DFT results

formula	space group	system	lab value	theory	remark	result
AuAgBaSe2	Cmme	-	-	B1WC	-	computed bandgap energy 1.56 eV
CdAg2SiSe3Te	Cm	(100) in-plane biaxial strain of +1.5%	-	HSE06	-	computed bandgap energy 1.15 eV
SnC	P42/mnm	+1% uniaxial strain along [001], other dimensions held	-	PBEsol	-	minimum optical phonon frequency ω_min at the Γ point (imaginary modes negative) 47.20 cm-1
PdZr2Si2	Immm	-	-	r2SCAN+rVV10	-	mean atomic volume 16.9 A^3/atom
Cd3Mg2S4Se	R3m	(10-10) in-plane biaxial strain of +0.75%	-	MACE-MPA-0 (machine-learned potential)	-	energy relative to the unstrained structure 0.626 meV/atom; ⟨σ∥⟩ (tension positive) 0.521 GPa
MnP-type PdSi	-	uniaxial [001] strain of -1.2%	unstrained PdSi (B31, Pnma): band gap = 0 eV (a metal, no gap)	PBEsol+DMFT	-	computed bandgap energy 0.00 eV
D03 Mn3Si	-	uniaxial [001] strain of -3.6%	-	PET-OMat-S (machine-learned potential)	-	minimum optical phonon frequency ω_min at the Γ point (imaginary modes negative) 227.1 cm-1
Zn3CdS4	Amm2	(001) in-plane biaxial strain of +0.8%	-	r2SCAN	-	longest Cd–X distance (X = first-shell neighbor) 2.501 Å; ε⊥ (normal to the (001) plane) -1.026 %
Ta3W2Mo	Cmm2	-	-	PBEsol	-	mean atomic volume 16.5 A^3/atom
cubic BAs	-	uniaxial [110] strain of -0.8%	-	LDA	-	energy relative to the unstrained structure 0.880 meV/atom; σ (uniaxial, tension positive) -2.610 GPa
ZnCdS2	P-4m2	at a pressure of 1 GPa	-	optPBE-vdW	-	mean atomic volume 22.9 A^3/atom
ZnCoMn2	P4mm	-	-	r2SCAN	-	average DOS within approximately ±0.2 eV of the Fermi level 0.745 states/eV per atom; Fermi-surface average of vF 2.686 10⁵ m/s; spin polarization ratio near the Fermi energy -49.47 %; highest spin magnetic moment among all atomic sites 3.960 μ_B
Al3Pd2CuZr3	P-62m	-	-	optB88-vdW	-	enthalpy of formation -0.65 eV/atom
AuPd4	C2/m	-	-	HSE06	without LO-TO splitting	ω_max(Γ) 210 cm-1
In2Rb2SiGe3O12	P1	-	-	r2SCAN+D3(BJ)	-	electron band mass 0.35 mₑ
AlGaAsSb	Pmc2_1	-	-	HSE06	without LO-TO splitting	ω_max(Γ) 356 cm-1
Pd3La2	Immm	-	-	r2SCAN	-	enthalpy of formation -0.82 eV/atom
Pt4CrV	Pmmm	uniaxial [010] strain of -3%	-	HSE06	doubtful: the cells may be in different spin or electronic states, so their differences needn't come from the stated change	highest spin magnetic moment among all atomic sites 3.286 μ_B; energy relative to the unstrained structure 3.659 meV/atom; σ (uniaxial, tension positive) -0.943 GPa
AuRb4I3	Cmmm	at a pressure of 2 GPa	-	HSE06	-	computed bandgap energy 3.93 eV
GeHfO3	P2_1/m	-	-	r2SCAN	doubtful	electron band mass 0.82 mₑ
kotulskite (PdTe)	P6_3/mmc	uniaxial [1-100] strain of -1.2%	unstrained PdTe (P63/mmc): band gap = 0 eV (a metal, no gap)	v2-sregTM	-	computed bandgap energy 0.00 eV
skutterudite CoSb3	-	at a pressure of 0.5 GPa	CoSb3 (skutterudite, Im-3) at ambient pressure: band gap = 0.23 eV	LDA	-	computed bandgap energy 0.32 eV
LiScSe2	R3m	-	-	r2SCAN	-	computed direct band gap 2.292 eV
AgZn2GaS4	I-42m	-	-	HSE06	-	harmonic average of the effective mass of holes over crystal directions 0.632 mₑ
Pb3Ge2SeTe4	R3m	-	-	PBEsol	-	crystal density 7.711 g/cm^3; average nearest-neighbor distance 3.039 Å; cell parameter a 4.337 Å; lattice constant c 53.78 Å; average of the 6 shortest interatomic distances from the Ge site 2.983 Å
Zn2CuSi	Pmm2	in the unit cell of CuZn2Al	-	LDA	doubtful	Fermi-surface average of vF 8.742 10⁵ m/s
Zn2PbCs2Se4	C2/m	-	-	r2SCAN	-	enthalpy of formation -1.03 eV/atom
GaCsH4	F-43m	-	-	PET-OMAD-S (machine-learned potential)	-	enthalpy of formation -0.22 eV/atom
PbHf2Ca3O9	P-3m1	-	-	SevenNet-l3i5 (machine-learned potential)	without LO-TO splitting	ω_max(Γ) 839 cm-1
SnGeSTe	R3m	-	-	evGW0@r2SCAN	doubtful: the gap is so narrow that the bands may be crossed or inverted	computed direct band gap 0.112 eV
cotunnite HfO2	-	-	HfO2 (phase not stated): band gap = 5.68 eV (approximate value)	WC	-	computed bandgap energy 3.36 eV
PbRa2BaF8	P4/mmm	-	-	WC	-	harmonic average of the effective mass of holes over crystal directions 3.808 mₑ